{"compound": "Tl3(OH)2Cl", "space_group": "Cm", "method": "vdW-DF-cx", "crystal density [g/cm^3]": 7.56}
{"compound": "Li4(I2)(TeO3)2", "space_group": "P2_1/c", "method": "HSE06 hybrid DFT", "theoretical min. direct gap [eV]": 1.60}
{"compound": "L12 TiCo3", "space_group": "Pm-3m", "method": "r2SCAN meta-GGA", "formation energy per atom [eV/atom]": -0.2}
{"compound": "HfPdAu2", "space_group": "Pmmn", "system": "element: Au", "method": "PBEsol, harmonic", "Au RMS thermal displacement per Cartesian direction at 298 K from PBEsol [Å]": 0.072}
{"compound": "LaP3O9", "space_group": "C222_1", "method": "r²SCAN, of the electrons alone, at long wavelengths", "refractive index n": 1.629, "double refraction": 0.055, "experiment": "LaP3O9 (amorphous): refractive index 1.6 (at 546.06 nm, melt-quenched glass)"}
{"compound": "Fr2LiVO4", "space_group": "Cmc2_1", "method": "r²SCAN+rVV10", "orientation-averaged dn/dp [10⁻³ per GPa]": 17.95, "max. stress optical coefficient (SOC) [per TPa]": 5.75, "highest AO figure of merit for longitudinal acoustic waves [10⁻¹⁵ s³/kg]": 19.76, "Brillouin figure (n⁷p²/ρv)_max [10⁻⁹ m² s/kg]": 199}
{"compound": "CsInSiS4", "space_group": "P4/nbm", "method": "r²SCAN+rVV10", "net spin moment [μB per atom]": 0.0}
{"compound": "LiCdGa", "space_group": "P6_3/mmc", "method": "r2SCAN meta-GGA", "crystal density [g/cm^3]": 5.62, "cohesive energy [eV/atom]": 2.02, "N(EF) [per eV per atom]": 0.26}
{"compound": "BaCdS2", "space_group": "Pnma", "method": "HSE06 hybrid DFT", "theoretical min. direct gap [eV]": 2.78}
{"compound": "TiSnO4", "space_group": "P2/c", "method": "DFT (PBEsol)", "crystal density [g/cm^3]": 5.79}
{"compound": "CaAl2Si2-type BaCd2As2", "method": "evGW0 from PBE", "minimum direct band gap (evGW0) [eV]": 0.84, "experiment": "band gap 0.4 eV (CaAl2Si2-type trigonal, ceramic, four-probe electrical resistivity versus temperature)"}
{"compound": "Eu2SnBr6", "space_group": "P-3m1", "method": "r²SCAN+rVV10", "theoretical min. direct gap [eV]": 0.71}
{"compound": "ScRh2Be3", "space_group": "P6/mmm", "method": "r2SCAN meta-GGA", "crystal density [g/cm^3]": 6.03, "energy above the convex hull of competing phases [meV atom⁻¹]": 120, "cohesive energy [eV/atom]": 4.97, "N(EF) [per eV per atom]": 0.41}
{"compound": "SrOsO3", "space_group": "Pm-3m", "method": "r2SCAN meta-GGA", "net spin moment [μB per atom]": 0.0}
{"compound": "SrBi3", "space_group": "Pm-3n", "method": "DFT (PBE)", "net spin moment [μB per atom]": 0.0}
{"compound": "CsNaAg2Te2", "space_group": "I4/mcm", "method": "r2SCAN meta-GGA", "net spin moment [μB per atom]": 0.0}
{"compound": "K2MgPdF6", "space_group": "C2/m", "method": "rev-vdW-DF2", "atomic volume [A^3/atom]": 15}
{"compound": "beta-KBiSe2", "method": "r2SCAN meta-GGA", "net spin moment [μB per atom]": 0.0}
{"compound": "Sb2O2(SO4)", "space_group": "C2", "method": "HSE06 hybrid DFT", "theoretical band gap [eV]": 5.0}
{"compound": "PtAg", "space_group": "P63/mmc", "method": "DFT (PBEsol)", "electrical resistivity of a square nanowire 8 nm wide at 300 K [μΩ·cm]": 9.8}
{"compound": "RuBe3", "space_group": "P6_3/mmc", "method": "r2SCAN meta-GGA", "lowest zone-centre optical mode frequency [cm⁻¹]": 141, "highest Γ-point phonon frequency without LO–TO splitting [cm⁻¹]": 614}
{"compound": "AgInSiTe4", "space_group": "Pc", "method": "r²SCAN+rVV10", "atomic volume [A^3/atom]": 32}
{"compound": "BaYAgTe3", "space_group": "Cmcm", "method": "r²SCAN+rVV10 with independent particles and HSE06's gap", "electronic contribution to the relative permittivity at the independent-particle level": 7.89, "spread of the absorption onset energy E_onset between polarisations [eV]": 0.78, "photovoltaic efficiency limit for an absorber thickness of 500 nm [%]": 17.1, "absorption coefficient at 589 nm [per μm]": 1.43}
{"compound": "Ga5As2PS3", "space_group": "Pmm2", "method": "r2SCAN meta-GGA", "static εr": 11}